Computed values

With PBEsol, we obtain for trigonal Hg4SeTe3 (P3m1, trigonal) (remark: without LO-TO splitting) an ω_max(Γ) of 160 cm^-1. Calculations on L12 Ag3Mg with PET-OMAD-S (machine-learned potential) (remark: without LO-TO splitting) yield an ω_max(Γ) of 229 cm^-1. With PBEsol, we obtain for tetragonal CdKSb (P4/nmm, tetragonal) (ε_biax = +3% in the (001) plane, all other strains zero) (remark: without LO-TO splitting) an ω_max(Γ) of 136 cm^-1. Calculations on tetragonal BTO with PBE (remark: without LO-TO splitting) yield an ω_max(Γ) of 574 cm^-1. Measurements on it find a highest zone-centre phonon of 515 cm⁻¹ (single crystal, Raman). With PBE, we obtain for cubic GaIn3Sb4 (P-43m, cubic) (remark: doubtful; without LO-TO splitting) an ω_max(Γ) of 176 cm^-1. Calculations on tetragonal Ag2Y (I4/mmm, tetragonal) (strained +2.25% in shear between [110] and [001]) with MACE-MPA-0 (machine-learned potential) (remark: without LO-TO splitting) yield an ω_max(Γ) of 149 cm^-1. With PBE, we obtain for tetragonal SSeZn2 (P-4m2, tetragonal) (remark: without LO-TO splitting) an ω_max(Γ) of 281 cm^-1. With CHGNet 0.3.0 (machine-learned potential), we obtain for tetragonal Au2Mn (I4/mmm, tetragonal) (under 10 GPa) (remark: without LO-TO splitting) an ω_max(Γ) of 159 cm^-1.